Calculated properties

formula & symmetry & functional & remark & result & lab value \\
\hline
LaNiPdAl5 & Imm2 & r2SCAN & - & minimum over directions of the r2SCAN phonon-limited resistivity ρ at 300 K 11.11 uOhm cm; ρ_max/ρ_min over crystal directions in r2SCAN 1.51; electrical resistivity due to phonon scattering at 77 K, calculated with Ziman's formula and the r2SCAN functional 1.91 uOhm cm; temperature coefficient of the phonon-limited resistivity at 300 K in r2SCAN 0.372 % per K; Drude mean free time of electrons at 300 K from the r2SCAN functional 15.4 fs; Drude plasma frequency calculated with r2SCAN 4.91 eV & - \\
MgBaSe2 & Cmc21 & HSE06 & - & calculated Eg 3.14 eV & - \\
PdGe2Se2S2 & P2/m & r2SCAN, of the electrons alone & - & Δn 0.686; optical index n 2.837 & - \\
Heusler GaNbRu2 & - & r2SCAN+rVV10 & - & magnetization M 0.00 μB/atom & - \\
NaPS2 & C2/c & HSE06+D3 & - & calculated Eg 2.46 eV & - \\
NbNS & P21/m & HSE06 & - & calculated minimum direct band gap 1.08 eV & - \\
Ta3B4 & Immm & r2SCAN & - & current spin polarization P (majority minus minority) 0.0 %; minimum plasma energy ħω_p over all directions 5.60 eV; largest plasma energy ħω_p along any direction 6.60 eV; average product of resistivity and electron mean free path (ρ × λ) 10.8 10⁻¹⁶ Ω m²; product of bulk resistivity and mean free path along the most favourable axis 8.9 10⁻¹⁶ Ω m²; ρλ figure of merit along the least favorable axis 13.0 10⁻¹⁶ Ω m² & - \\
Lu4PtTe4 & P-43m & r2SCAN+rVV10 & - & ΔEf -1.16 eV per atom & - \\
MgBa2F6 & Cmce & r2SCAN & - & theoretical density 5.14 g cm⁻³; cohesive energy (E_coh) 5.30 eV per atom & - \\
Ir3UB2 & P6/mmm & r2SCAN & the magnetic order is undecided & largest local moment 2.08 Bohr magnetons; spontaneous magnetization 0.00 T; magnitude of the spin polarization at the Fermi level 0.0 %; ferromagnetic stabilization energy relative to the lowest competing magnetic order -1 meV per magnetic atom & - \\
Tl7Hg2Ba & P4/mmm & r2SCAN+rVV10 & - & spectral width of the hyperbolic region 0.00 eV; C* (CIE L*C*h) 3; lightness L* 91; a* (redness/greenness) -1; b* component in CIE L*a*b* color space 3; smallest principal plasma frequency ħω_p 2.99 eV & - \\
Li2CuAlP2 & I-42d & r2SCAN & - & static relative permittivity 12.7 & - \\
LuCl3 & P63/mmc & the Bethe-Salpeter equation (on r2SCAN's bands) & - & total oscillator strength per unit volume of the lowest-energy bright exciton 1.70 per nm³; singlet–triplet energy gap ΔEST 44.9 meV; lowest singlet exciton binding energy from the Bethe–Salpeter equation 1.239 eV; splitting between the lowest singlet and the lowest bright exciton 320 meV & - \\
Sr3As2O2Te4 & C2 & HSE06 & - & calculated minimum direct band gap 2.01 eV & - \\
O3-CoNaO2 & R-3m & Boltzmann equation in r2SCAN+U & - & κl,avg (300 K, phonon BTE, r2SCAN) 40.67 W m-1 K-1 & thermal conductivity = 37 W/(m K) (in the basal plane, 300 K) \\
LiIrAl2 & Fm-3m & r2SCAN & - & ΔEf -0.78 eV per atom & - \\